DFT results

r²SCAN run on InGa3As3Sb [Pm] finished: lattice constant a = 6.863 Å, lattice constant b = 4.151 Å, lattice constant c = 7.220 Å
r²SCAN run on Ta2AlLaO8 [Cm] finished: lattice constant a = 15.03 Å, lattice constant b = 3.863 Å, lattice constant c = 5.665 Å, β of the conventional cell = 101.0 °
r²SCAN run on GaIrCa2O6 [C2/m], point defect Ge(Ga), 1/4 substitution finished: lattice constant a = 9.353 Å, lattice constant b = 5.393 Å, lattice constant c = 5.452 Å, mean distance from the doped site to its 6 nearest neighbours = 1.906 Å, change in volume per atom = -0.461 %
r²SCAN run on RaWF6 [R-3m] finished: lattice constant a = 7.854 Å, lattice constant c = 7.045 Å
r²SCAN run on chalcopyrite CdSiAs2, point defect Mn(Cd), 1/8 substitution finished: lattice constant a = 5.906 Å, lattice constant c = 10.90 Å, mean distance from the doped site to its 4 nearest neighbours = 2.564 Å, change in volume per atom = -0.740 %
r²SCAN run on Ta2GaC MAX phase [P63/mmc], Na substituting for Ta, 1 in 16 finished: lattice constant a = 3.114 Å, lattice constant c = 13.62 Å, mean distance from the doped site to its 3 nearest neighbours = 2.350 Å, change in volume per atom = 0.852 %
r²SCAN run on RbTlCdSe2 [C2/m], Pb substituting for Tl, 16.7% Pb finished: lattice constant a = 17.65 Å, lattice constant b = 4.416 Å, lattice constant c = 9.873 Å, mean distance from the doped site to its 3 nearest neighbours = 2.911 Å, change in volume per atom = -2.257 %
r²SCAN run on Al2Zn3Ag2 [C2/m] finished: lattice constant a = 8.639 Å, lattice constant b = 3.808 Å, lattice constant c = 6.690 Å
r²SCAN run on Rh3Ti [P63/mmc] finished: lattice constant a = 5.461 Å, lattice constant c = 4.333 Å
r²SCAN run on Al2Ni3Ca [P6/mmm], point defect Sr(Ca), 1/6 substitution finished: lattice constant a = 5.267 Å, lattice constant c = 3.753 Å, mean distance from the doped site to its 18 nearest neighbours = 3.201 Å, change in volume per atom = 0.976 %
r²SCAN run on Ag5PO4Se [P4/nmm] finished: lattice constant a = 6.873 Å, lattice constant c = 7.286 Å
r²SCAN run on Zn7MgO8 [R3m], point defect Sn(Zn) (site 4 of 7), 1/21 substitution finished: lattice constant a = 3.235 Å, lattice constant c = 63.72 Å, mean distance from the doped site to its 4 nearest neighbours = 2.202 Å, change in volume per atom = 1.990 %
r²SCAN run on Cs2Cd2AsBi [P4mm] finished: lattice constant a = 4.873 Å, lattice constant c = 8.963 Å
r²SCAN run on Zn2Cd3Mg3O8 [C2/m], point defect In(Zn), 1/4 substitution finished: lattice constant a = 20.62 Å, lattice constant b = 3.127 Å, lattice constant c = 5.564 Å, mean distance from the doped site to its 6 nearest neighbours = 2.210 Å, change in volume per atom = 3.091 %
r²SCAN run on WSi3C4 [Fmm2] (remark: doubtful: the cells may be in different spin or electronic states, so their differences needn't come from the stated change) finished: lattice constant a = 6.343 Å, lattice constant b = 6.345 Å, lattice constant c = 8.921 Å
r²SCAN run on Ga2In2BAs5 [R3m], point defect Si(As) (next to 1 Ga and 3 In), 20% Si-doped finished: lattice constant a = 3.950 Å, lattice constant c = 50.69 Å, mean distance from the doped site to its 4 nearest neighbours = 2.544 Å, change in volume per atom = -1.756 %
GGA-PBEsol run on Ga4V2Er [I4/mmm] finished: lattice constant a = 6.541 Å, lattice constant c = 5.139 Å, density = 8.278 g/cm³, mean distance to the nearest neighbour = 2.612 Å, shortest distance between two atoms = 2.569 Å; vs observed: a = 6.585, c = 5.237 Å (diffraction)
r²SCAN run on ZrNi2Ge2 [P4/nmm], point defect Al(Ge) (5-fold site), 1/16 substitution finished: lattice constant a = 3.851 Å, lattice constant c = 9.851 Å, mean distance from the doped site to its 5 nearest neighbours = 2.330 Å, change in volume per atom = 0.134 %
r²SCAN run on Al5Cu4Ru [Cm] finished: lattice constant a = 12.15 Å, lattice constant b = 4.075 Å, lattice constant c = 6.715 Å
GGA-PBEsol run on Pd3Cr [Pm-3m] finished: lattice constant a = 3.834 Å, density = 10.94 g/cm³, mean distance to the nearest neighbour = 2.711 Å, mean distance from Pd to its 12 nearest neighbours = 2.711 Å
r²SCAN run on Zn7Pd2Sc3 [C2/m] finished: lattice constant a = 8.941 Å, lattice constant b = 5.169 Å, lattice constant c = 8.955 Å
r²SCAN run on PtRh2Cr [P4/mmm], point defect Co(Rh), 1/16 substitution (remark: doubtful) finished: lattice constant a = 3.810 Å, lattice constant c = 3.822 Å, mean distance from the doped site to its 12 nearest neighbours = 2.682 Å, change in volume per atom = -0.307 %
r²SCAN run on zinc-blende ZnS [F-43m], As substituting for Zn, 1 in 27 finished: lattice constant a = 5.413 Å, mean distance from the doped site to its 4 nearest neighbours = 2.553 Å, change in volume per atom = 1.317 %
r²SCAN run on Al3IrMg2 [R-3m] finished: lattice constant a = 5.257 Å, lattice constant c = 12.48 Å